First-principles data

crystal & space group & system & functional & theoretical bandgap energy [eV] & experiment \\
\hline
NiO (nickel(II) oxide) & R-3m & -1.5% uniaxial deformation along [11-20] & PBEsol & 0.71 & unstrained NiO (R-3m): band gap = 4.0 eV (powder, O K-edge x-ray emission and absorption) \\
Ga$_3$AlNP$_3$ & Pmm2 & - & r2SCAN+SOC & 1.11 & - \\